Computed values

crystal; symmetry; case; functional; remark; result; measured
GaB2N2P; No. 156; -; r2SCAN+SOC; -; volume 9.8 Å³ per atom; -
MoIr3; No. 187; -; DFT (PBEsol); -; "resistivity from phonons at 300 K (in the basal plane) 11.38 μΩ cm; resistivity from phonons at 300 K (along c) 19.14 μΩ cm; electron-phonon coupling constant λ 0.431; electrons' mean free path at 300 K 5.642 nm"; -
AlSb; -; -; GW (G0W0@PBE); -; calculated band gap 1.65 eV; band gap 1.6 eV (zincblende, 0 K)
MgZnSe2; P3m1; -; DFT-LDA; -; mean electron mass 0.13 electron masses; -
ordered BeSe0.625S0.375; No. 119; -; r2SCAN+D4; -; calculated band gap 2.93 eV; -
antifluorite Na2Se; -; -; PW91; -; mean electron mass 0.24 electron masses; -
Cs2RbI3; No. 164; -; r2SCAN+D3(BJ); -; energy of formation -1.95 eV per atom; -
TaInN2; No. 156; -; MACE-MPA-0 (machine-learned potential); "doubtful: it relaxed to a cell whose proportions differ from the given one's by over 8%; without LO-TO splitting"; top optical phonon 697 cm⁻¹; -
half-Heusler ScPdSb; -; -; DFT (PBEsol); -; bulk modulus 112 GPa; -
MgSnO2; No. 160; -; r2SCAN meta-GGA; -; energy of formation -1.82 eV per atom; -
hexagonal La2O2S; -; +1.5% biaxial strain in the (0001) plane; HSE06@PBE; -; calculated smallest direct gap 4.929 eV; -
TaMo2CN2; P3m1; -; r2SCAN meta-GGA; -; energy of formation -0.61 eV per atom; -
SrGaSnH; No. 156; -; r2SCAN meta-GGA; without LO-TO splitting; top optical phonon 1252 cm⁻¹; -
orthorhombic SiS2; -; +2.4% biaxial strain in the (100) plane, other dimensions held; HSE06@PBE; -; calculated smallest direct gap 4.234 eV; -
ordered Cs0.75K0.25I; No. 221; -; HSE06@PBE; -; calculated band gap 4.77 eV; -
HfSiC2; P-4m2; -; DFT (PBEsol); -; "shear modulus (Hill average) 37.06 GPa; Young's modulus (Hill average) 103.8 GPa; elastic constant C11 322.3 GPa; elastic constant C12 64.03 GPa; elastic constant C13 130.4 GPa; elastic constant C33 280.2 GPa"; -
L12 LaPd3; Pm-3m; -3.6% biaxial strain in the (001) plane; PET-OMAD-S (machine-learned potential); -; "energy relative to the unstrained cell 47.94 meV/atom; mean in-plane stress, positive in tension -9.337 GPa"; -
Ti3InN4; Pm-3m; -; DFT (PBE); -; density of states within about 0.4 eV of the Fermi level 0.456 states/eV per atom; -
Rh; -; -; DFT (PBEsol); -; "lattice constant a 3.780 Å; density 12.66 g/cm³; mean distance to the nearest neighbour 2.673 Å; mean distance from Rh to its 12 nearest neighbours 2.673 Å"; a = 3.804 Å (fcc, 298 K), density 12.41 g/cm³ (wrought metal)
ScYN2; No. 129; -; LAK; doubtful: it includes the strain energy of another functional's geometry; energy of formation -1.94 eV per atom; -
SnCN2; No. 166; -; r2SCAN meta-GGA; -; hole mass (harmonic mean over directions) 0.351 m_e; -
Lu2VAsO8; No. 119; -; HSE06 hybrid DFT; -; calculated band gap 4.99 eV; -
TiMo3; No. 123; -; DFT (PBE); -; "density of states within about 0.2 eV of the Fermi level 0.806 states/eV per atom; mean Fermi velocity 5.376 10⁵ m/s"; -
LaI2; Fm-3m; -; DFT (PBEsol); -; energy of formation -1.42 eV per atom; -
Zr2NbCN2; No. 156; -; r2SCAN meta-GGA; -; energy of formation -1.49 eV per atom; -
ZnTe; -; -3.6% biaxial strain in the (001) plane, other dimensions held; LAK; -; mean electron mass 0.13 electron masses; unstrained ZnTe (F-43m): electron mass 0.12 m_e (average weighted mass)
rhombohedral Al4C3; R-3m; at 16 GPa; DFT (PBEsol); -; bulk modulus 225 GPa; Al4C3 (R-3m) at ambient pressure: bulk modulus 233 GPa
HfMoCN; No. 156; -; PET-OMAD-S (machine-learned potential); -; "shear modulus (Hill average) 161.5 GPa; Young's modulus (Hill average) 405.3 GPa; elastic constant C11 488.8 GPa; elastic constant C12 145.6 GPa; elastic constant C13 145.9 GPa; elastic constant C33 646.9 GPa"; -
β-Sn; No. 141; -; DFT (PBE); -; volume 28.4 Å³ per atom; volume 27.06 Å³/atom (298 K, diffraction)
rock-salt MgS; -; -3% uniaxial strain along [110]; DFT (PBEsol); -; bulk modulus 84 GPa; unstrained MgS (Fm-3m): bulk modulus 78.9 GPa
fluorite-type CuAl2; -; -; EAM (force field); -; "elastic constant C11 121.6 GPa; elastic constant C12 83.70 GPa; elastic constant C44 -6.82 GPa"; -
LiCoSe2; R-3m; -; DFT (PBEsol); -; bulk modulus 63 GPa; -